Computed values

crystal, space group, case, method, remark, volume [Å³/atom], observed
TeMoO6, P4/mmm, -, PET-MAD-S 1.6 (machine-learned potential), -, 13.6, -
Sn₂Cu₃Au₃, No. 38, [010] axis strained uniaxially by -3%, r²SCAN, -, 16.9, -
MnAs, No. 194, starting prototype: wurtzite, PET-OMat-S (machine-learned potential), not the ground state, 20.8, MnAs (Pnma): volume 16.73 Å³/atom (diffraction)
NaCl-type RbBr, -, under 1 GPa pressure, PBE+SOC, -, 40.2, RbBr (Fm-3m) at ambient pressure: volume 40.65 Å³/atom (diffraction)
PdPt₂CoSi₄, No. 6, "biaxial ε∥ = -2%, (100) plane", PET-OMat-S (machine-learned potential), -, 14.1, -
NbHf₂N₃, No. 139, [001] axis strained uniaxially by +1.2%, GGA-PBEsol, -, 11.2, -
Hg₃CdS₂Se₂, No. 156, under 8 GPa pressure, GGA-PBE, -, 25.1, -
α-NaAlO2, R-3m, -1% uniaxial strain along [1-100], PBE+D3, -, 9.4, -